First-principles data

| Crystal | Space group | System | Functional | Remark | Result | expt. |
|---|---|---|---|---|---|---|
| LiSr2ReN4 | P21/m | - | r²SCAN | - | bulk modulus 83 GPa | - |
| Sr3La4O9 | R3 | - | HSE | - | volume 18.5 Å³ per atom | - |
| MnAu8 | I4/mmm | (301) surface, slab: large | r²SCAN | - | adsorption energy of O by r2SCAN 1.12 eV | - |
| Sr3In8Sn3 | Immm | - | r2SCAN+rVV10 | - | elongation of the equilibrium shape 1.04; flatness of the equilibrium shape 1.01; share of the equilibrium shape on its main form of face 38 %; mean surface energy of the equilibrium shape 0.61 J/m²; formation energy of a 5 nm particle -0.259 eV per atom; sphericity of the equilibrium shape 0.95 | - |
| orthorhombic Ag4Cu4Sr3 | Immm | - | r²SCAN | - | shear modulus 20 GPa; Young's modulus 53 GPa | - |
| orthorhombic Ba3O | Cmme | - | r²SCAN | the magnetic order is undecided | largest atomic moment 0.13 μB; magnetisation 0.02 T | - |
| tetragonal Al2CaO4 | P4_122 | - | r²SCAN | - | shear modulus 103 GPa; Young's modulus 262 GPa | - |
| monoclinic Cu2Sr4O7 | P2_1/c | - | r2SCAN+U | - | shear modulus 59 GPa; Young's modulus 150 GPa | - |
| monoclinic W2NdKO8 | C2/m | - | r²SCAN | - | volume 14.0 Å³ per atom | volume = 13.91 Å³/atom (diffraction) |
| double perovskite TaCrCa2O6 | - | neutral point defect Va_O | r2SCAN+U with the RPA's correction | - | energy of a vacancy of O with the RPA's correction 6.34 eV | - |
| hexagonal InLaCa (10-10) surface | P6_3/mmc | - | r²SCAN | - | work function 3.15 eV | - |
| orthorhombic Cr5W3 (111) surface | Amm2 | treated as non-magnetic | GGA-PBEsol | - | surface energy 3.37 J/m² | - |